DFT results

TlCrCl3 in Pnma by r²SCAN+rVV10 -> calculated lowest direct bandgap 0.90 eV
Ga4AlAs5 in I-4m2 by DFT-HSE06 -> calculated lowest direct bandgap 1.59 eV; vs expt.: Al0.2Ga0.8As (alloy, F-43m): band gap 1.7 eV (film, host layers of quantum well solar cell)
PtIr3S6 in Pc by DFT-r2SCAN -> formation energy per atom -0.42 eV per atom
K<sub>4</sub>BeP<sub>2</sub> in R-3m, rhombohedral, gap: HSE06, wavelength: 589, thickness: 500 by DFT-r2SCAN -> calculated Kane energy at the minimum direct band gap 0.00 eV
CsVF<sub>3</sub> in P6<sub>3</sub>/mmc, hexagonal by DFT-HSE06 -> formation energy per atom -3.09 eV per atom
CaEu<sub>3</sub>N<sub>2</sub>Br<sub>2</sub> in Cm, monoclinic by DFT-r2SCAN -> formation energy per atom -1.61 eV per atom
Cs<sub>2</sub>Bi<sub>2</sub>Ga<sub>2</sub>O<sub>7</sub> in P-3m1, trigonal by DFT-r2SCAN -> magnetic moment 0.00 μB/atom
γ-TiH in P4<sub>2</sub>/mmc, tetragonal by DFT-PBE -> formation energy per atom -0.37 eV per atom
Y<sub>2</sub>CuTe<sub>3</sub>Cl in P3m1, trigonal by r²SCAN+rVV10 -> magnetic moment 0.00 μB/atom
SmYSb in I4/mmm, tetragonal by DFT-PBEsol -> energy to promote an f electron to empty band states (Hubbard-I limit) 5.7 eV
As<sub>2</sub>Te<sub>2</sub>Se in Cm, monoclinic by DFT-HSE06 -> calculated lowest direct bandgap 1.78 eV
Ca<sub>2</sub>Pd<sub>6</sub>Cd<sub>11</sub> in R-3m, rhombohedral by DFT-r2SCAN -> density ρ 8.44 g/cc, cohesion energy 2.52 eV per atom, D(E<sub>F</sub>) 0.54 per eV per atom
Heusler Ni<sub>2</sub>TiGa in Fm-3m, cubic by DFT-r2SCAN -> K<sub>0</sub> 185 GPa
Rb<sub>2</sub>KTaSe<sub>4</sub> in I-42m, tetragonal by DFT-r2SCAN -> cell volume per atom 35.1 Å3/atom
V2O4F in C2/c by DFT-r2SCAN -> cell volume per atom 10.5 Å3/atom
NiIBr in Pnma, orthorhombic by r²SCAN+rVV10 -> calculated band gap 1.19 eV
RbSc(SO<sub>4</sub>)<sub>2</sub> in R-3, rhombohedral by DFT-r2SCAN -> density ρ 3.04 g/cc, energy relative to competing phases -21 meV per atom, cohesion energy 5.00 eV per atom
(Br2)(Cl2)(ICl3) in P1 by rev-vdW-DF2 -> cell volume per atom 30.7 Å3/atom
MnSe in P6<sub>3</sub>mc, hexagonal by PBEsol+DMFT at 600 K, paramagnetic -> highest DMFT-calculated instantaneous local moment along the quantization axis 4.81 μB, largest long-time local moment (z component, paramagnetic DMFT) 4.8 μB, PM-phase electronic gap within DMFT 2.3 eV; vs expt.: MnSe (P63mc): band gap 3.5 eV (nanostructure, optical gap)
MgB<sub>4</sub>C<sub>2</sub>N<sub>2</sub> in P2<sub>1</sub>2<sub>1</sub>2, orthorhombic by DFT-r2SCAN -> formation energy per atom -0.69 eV per atom
BaSrMo<sub>2</sub>O<sub>6</sub> in P4/mmm, tetragonal, spin-unpolarized by DFT-r2SCAN -> shear elastic modulus 91.5 GPa, elastic modulus 238 GPa
MnC₆S in #38 by r²SCAN+rVV10 -> cell volume per atom 13.4 Å3/atom
BaCaMo<sub>2</sub>O<sub>8</sub> in P-3m1, trigonal by DFT-HSE06 -> formation energy per atom -2.53 eV per atom
EuYBi in I4/mmm by r²SCAN+rVV10 -> density ρ 7.63 g/cc, energy relative to competing phases 6 meV per atom, cohesion energy 3.98 eV per atom, D(E<sub>F</sub>) 0.60 per eV per atom
LuCd<sub>2</sub> in P6/mmm, hexagonal by DFT-r2SCAN -> cell volume per atom 23.1 Å3/atom
TlTbF<sub>6</sub> in Amm2, orthorhombic by DFT-HSE06 (remark: 4f levels left out) -> calculated band gap 4.31 eV
MoAlB MAB phase in Cmcm by DFT-r2SCAN -> shear elastic modulus 154.5 GPa, elastic modulus 377 GPa; vs expt.: shear modulus 151.2 GPa (layered orthorhombic MoAlB, ceramic, 300 K, resonant ultrasound spectroscopy), Young's modulus 372.9 GPa (layered orthorhombic MoAlB, ceramic, 300 K, resonant ultrasound spectroscopy)
BaCaPb in Pnma, orthorhombic by DFT-r2SCAN -> magnetic moment 0.00 μB/atom
RbLaF<sub>4</sub> in I4<sub>1</sub>/amd, tetragonal by DFT-HSE06 -> calculated lowest direct bandgap 9.02 eV
Cs3V2O5F4 in P-1 by DFT-HSE06 -> calculated band gap 4.02 eV
CsAlTi<sub>2</sub>O<sub>6</sub> in P-1, triclinic by r²SCAN+rVV10 -> shear elastic modulus 40 GPa, elastic modulus 104 GPa
Nb<sub>2</sub>BrCl in P-6, hexagonal by r²SCAN+rVV10 -> formation energy per atom -0.71 eV per atom